Simulation summary

HSEsol gives InBN2 (space group P-4m2) (under 3 GPa) a calculated minimum direct band gap of 1.992 eV.
r2SCAN+D3(BJ) predicts that C2HgN2S2 (space group P21/c) (cell parameters taken from C2HgN2Se2) has a calculated energy band gap of 2.90 eV.
r²SCAN gives Ga2NaKSi2 (space group P4mm) (cell parameters taken from KNaAl2Si2) (remark: doubtful) a N(E) within ~0.2 eV of E_F of 0.122 states/eV per atom.
MS2 predicts that Pb3Zr2HfO9 (space group P3m1) (remark: doubtful: it includes the strain energy of another functional's geometry) has a ΔE_f of -2.67 eV atom⁻¹.
r²SCAN gives SnSi3 (space group P3m1) (-2% uniaxial strain along [0001]) a calculated energy band gap of 0.15 eV.
SevenNet-0 (machine-learned potential) predicts that AlGaInN3 (space group Cm) ((010) biaxial strain, ε = -0.8%) has an atomic volume of 12.5 Å³/atom.
HSE gives RhCaSi (space group P4/nmm) a N(E) within ~0.2 eV of E_F of 0.401 states/eV per atom.
MACE-MPA-0 (machine-learned potential) gives ScAgO2 (space group P63/mmc) an atomic volume of 14.3 Å³/atom.
HSE06+D3 predicts that Mg2BrI3 (space group Pm) (-1.5% uniaxial strain along [010]) has a calculated minimum direct band gap of 4.528 eV, an energy relative to the unstrained structure of 1.115 meV atom⁻¹ and a uniaxial normal stress (compression negative) of -0.704 GPa.
HSE predicts that B2NP (space group P3m1) ((10-10) biaxial strain, ε = +3%) has a lowest zone-center optical phonon frequency (negative if imaginary) of 299.6 cm-1.
GGA-PBEsol gives SrNiSeO6 (space group P312) (on the lattice of SrNiTeO6) a calculated minimum direct band gap of 0.903 eV.
HSE gives Ga3InP2Sb2 (space group R3m) a calculated energy band gap of 0.00 eV.
HSE gives Ba2SrBi2 (space group P-3m1) a calculated energy band gap of 0.53 eV.
r²SCAN predicts that Cd3ZnO4 (space group Pm) (+1.8% shear strain between [001] and [010]) has a calculated minimum direct band gap of 0.266 eV. Experimentally, unstrained Cd3ZnO4 (alloy, Fm-3m) has an optical gap of 2.8 eV.
SOGGA predicts that WHf3Ti2C3 (space group P3m1) has an atomic volume of 14.2 Å³/atom.
SevenNet-l3i5 (machine-learned potential) predicts that PbZnAg2Te4 (space group I-42m) has an incompressibility of 30 GPa.
Stillinger-Weber (force field) gives Cd4SSe3 (space group Pm) (-1.6% biaxial strain in the (001) plane) a lowest zone-center optical phonon frequency (negative if imaginary) of 76.55 cm-1.
HSE03 predicts that In5N2PAs2 (space group R3m) has an atomic volume of 22.3 Å³/atom.
MACE-MPA-0 (machine-learned potential) predicts that HfV3N4 (space group I4/mmm) (remark: without LO-TO splitting) has a highest Γ-point phonon frequency of 551 cm-1.
BEEF-vdW gives MgTl2Te4 (space group R-3m) a ΔE_f of -0.26 eV atom⁻¹.
vdW-DF2 gives ZrSiO4 (space group I41/amd) (-1% biaxial strain in the (110) plane) a calculated minimum direct band gap of 4.759 eV.
PET-OMAD-S (machine-learned potential) gives InCuMg2Se4 (space group I-42m) a Voigt–Reuss–Hill shear modulus of 16.20 GPa, a VRH Young's modulus of 44.06 GPa, a second-order elastic constant C11 of 64.67 GPa, a second-order elastic constant C12 of 46.61 GPa, a second-order elastic constant C13 of 46.33 GPa and a second-order elastic constant C33 of 65.42 GPa.
HSE predicts that MgCs2H4 (space group I4/mmm) has a crystallographic density D_x of 3.527 g cm⁻³, a mean nearest-neighbor separation of 2.316 Å, an a-axis lattice constant of 4.302 Å, a c-axis lattice parameter of 14.96 Å and a mean Mg-site bond distance (CN = 6) of 2.081 Å. As measured, MgCs2H4 (I4/mmm) has a = 4.326, c = 14.76 Å (X-ray and neutron powder diffraction at ambient conditions).
GGA-PBEsol predicts that WMoRuNi (space group Pmm2) has an incompressibility of 294 GPa.